Task: estimate the r2SCAN meta-GGA result for tetragonal Hf2VN3 in #139.
Answer: calculated energy gap 0.0 eV

Q: What does SevenNet-l3i5+D3(BJ) (machine-learned potential) give for tetragonal InGaY2N4 in #111?
A: The incompressibility is 134 GPa.

Q: What does DFT (PBEsol) give for CdSnSbCl in Amm2?
A: The crystal density is 6.366 g/cm3, the ⟨d_NN⟩ is 2.960 Å, the lattice parameter along the a axis is 3.493 Å, the b is 4.784 Å, the cell parameter along the c axis is 12.12 Å and the mean bond length between the Cd site and its 11 nearest neighbours is 3.288 Å.

Q: What does PET-OMat-S (machine-learned potential) give for cubic OsSi in #198 (same cell size and shape as FeSi) (remark: without LO-TO splitting)?
A: The ω_max(Γ) is 564 1/cm.

Q: What does WC give for WC-type MoP?
A: The mean density of states in a window of roughly ±0.2 eV centred on E_F is 0.387 states/eV per atom, the mean Fermi velocity ⟨v_F⟩ is 6.258 10⁵ m/s, the isotropically averaged Drude plasma energy is 5.536 eV, the ab-plane unscreened plasma frequency is 5.234 eV, the Drude plasma energy ħω_p along the c axis is 6.095 eV and the directionally averaged resistivity–mean free path product is 11.06 10⁻¹⁶ Ω m².

Task: estimate the DFT (PBEsol) result for MnP-type FeP in Pnma (+4.5% biaxial strain in the (001) plane, other dimensions held).
Answer: net magnetic moment μ 0.0 μB/atom

Q: What does DFT (PBE) give for orthorhombic Mg2ZnO3 in #71?
A: The mean atomic volume is 10 Å3/atom.

Task: estimate the DFT (PBE) result for monoclinic CsH2PO4 in #11 ((001) biaxial strain, ε = +1.5%).
Answer: strain energy 0.702 meV/atom and mean biaxial stress (tension positive) 0.680 GPa

Q: What does MACE-MPA-0 (machine-learned potential) give for rhombohedral Hg4SSeTe2 in #160?
A: The wavenumber of the lowest-lying optical phonon at the Brillouin zone centre (negative if imaginary) is 20.45 1/cm.

Q: What does PET-OMat-S (machine-learned potential) give for rhombohedral Ga2AlAs3 in #146?
A: The wavenumber of the lowest-lying optical phonon at the Brillouin zone centre (negative if imaginary) is 58.67 1/cm.

Task: estimate the mBJ result for Hg2STe in P3m1.
Answer: calculated energy gap 0.0 eV

Q: What does DFT (PBE) give for stannite Cu2MnSnS4 in #121 (uniaxial strain ∥ [100]: -0.75%)?
A: The mean density of states in a window of roughly ±0.2 eV centred on E_F is 0.120 states/eV per atom, the spin polarization near the Fermi level is 18.53 %, the largest single-site spin moment (m_max) is 3.949 μ_B and the strain energy is 0.107 meV/atom.
In experiments on unstrained Cu2MnSnS4 (I-42m), the ordered moment is 4.28 μB (single crystal, for Mn, 2 K, single-crystal neutron diffraction).

Q: What does PET-OMat-S (machine-learned potential) give for anatase (TiO2) (+2% (001) biaxial strain, out-of-plane dimension fixed) (remark: without LO-TO splitting)?
A: The ω_max(Γ) is 555 1/cm.
Experimentally, unstrained TiO2 (anatase, I41/amd) has a highest zone-centre phonon of 639 cm⁻¹ (powder, Raman).

Q: What does PBEsol+SOC give for a two-dimensional structure of ZrSSe?
A: The electron affinity (EA) is 5.4 eV.

Q: What does DFT (PBEsol) give for orthorhombic PbCdSTe in #25?
A: The mean Fermi velocity ⟨v_F⟩ is 5.736 10⁵ m/s.

Task: estimate the DFT (PBE) result for Fe3PtNi2 in C2/m (+3% biaxial strain in the (001) plane).
Answer: mean density of states in a window of roughly ±0.2 eV centred on E_F 0.652 states/eV per atom, spin polarization near the Fermi level -49.75 %, largest single-site spin moment (m_max) 2.786 μ_B, strain energy 17.04 meV/atom and mean biaxial stress (tension positive) 7.001 GPa

Q: What does DFT (PBEsol) give for cubic HfN in #225 (same cell size and shape as NbN) (remark: without LO-TO splitting)?
A: The ω_max(Γ) is 588 1/cm.

Q: What does DFT (PBEsol) give for orthorhombic ZrSiO4 in #65?
A: The wavenumber of the lowest-lying optical phonon at the Brillouin zone centre (negative if imaginary) is 133.7 1/cm and the average high-frequency dielectric constant is 4.588.
As measured, ZrSiO4 (phase not stated) has an electronic permittivity of 3.8 (refractive index squared).

Q: What does r2SCAN meta-GGA give for trigonal ScAl3N4 in #156?
A: The calculated energy gap is 3.5 eV.

Task: estimate the MACE-MPA-0 (machine-learned potential) result for tetragonal Ba3HfTi2O9 in #99 (remark: without LO-TO splitting).
Answer: ω_max(Γ) 743 1/cm

Task: estimate the HSEsol result for α-quartz SiO2 in P3221 (-4.5% biaxial strain in the (0001) plane).
Answer: calculated energy gap 7.8 eV
Measurements on unstrained SiO2 (α-quartz, P3121) find a band gap of 8.9 eV.

Q: What does DFT (PBEsol) give for tetragonal TlGaSb2 in #123 (same cell size and shape as TlGaBi2) (remark: doubtful)?
A: The mean Fermi velocity ⟨v_F⟩ is 8.333 10⁵ m/s.

Q: What does SevenNet-0 (machine-learned potential) give for orthorhombic VMnNi6 in #25?
A: The formation energy is -0.2 eV per atom.

Q: What does PET-OMat-S (machine-learned potential) give for trigonal TaNbN2 in #164?
A: The isotropic shear modulus μ (Hill approximation) is 184.7 GPa, the Young's modulus (Voigt–Reuss–Hill average) is 463.1 GPa, the second-order elastic constant C11 is 502.9 GPa, the second-order elastic constant C12 is 211.8 GPa, the second-order elastic constant C13 is 177.3 GPa and the second-order elastic constant C33 is 705.0 GPa.

Q: What does MACE-MPA-0+D3(BJ) (machine-learned potential) give for cubic NaPbI3 in #221?
A: The mean atomic volume is 50 Å3/atom.

Q: What does DFT (PBEsol) give for orthorhombic Hf2ZrNbO8 in #25 (remark: doubtful)?
A: The mean density of states in a window of roughly ±0.4 eV centred on E_F is 0.254 states/eV per atom.

Task: estimate the r2SCAN meta-GGA result for pyrite-type SnO2.
Answer: incompressibility 239 GPa
Experiment gives SnO2 (Pa-3) a bulk modulus of 307 GPa (powder, diamond-anvil X-ray diffraction).

Task: estimate the r2SCAN meta-GGA result for hexagonal Li2V3TeO8 in #186.
Answer: calculated lowest unoccupied minus highest occupied band energy on the Brillouin-zone sampling grid (can exceed the band gap, 0 if smaller than 0.1 eV) 0.46 eV

Q: What does DFT (PBEsol) give for tetragonal Ta5Ti2Ru7 in #123?
A: The mean density of states in a window of roughly ±0.4 eV centred on E_F is 0.819 states/eV per atom.

Task: estimate the DFT (PBE) result for rock-salt KCl.
Answer: polycrystalline Poisson's ratio ν (Hill average) 0.262, polycrystalline longitudinal sound velocity 3.873 km s⁻¹, shear sound speed (polycrystalline) 2.201 km s⁻¹ and Debye temperature from elastic wave velocities 228.3 K
Experiment gives it a Poisson's ratio of 0.279 (295 K, Voigt-Reuss-Hill average of measured elastic constants), a longitudinal speed of sound of 3.929 km/s (rock salt, single crystal, 298 K, Hill average of single-crystal elastic constants, ultrasonic pulse), a transverse speed of sound of 2.18 km/s (sylvite, isotropic polycrystalline average) and a Debye temperature of 230 K (sylvite).

Task: estimate the PET-OMAD-S (machine-learned potential) result for trigonal BAlN2 in #156.
Answer: mean atomic volume 8 Å3/atom

Q: What does DFT (PBEsol) give for rhombohedral LiVO2 in #166 (uniaxial strain ∥ [0001]: -2%)?
A: The mean transverse strain ε_trans is 0.414 %.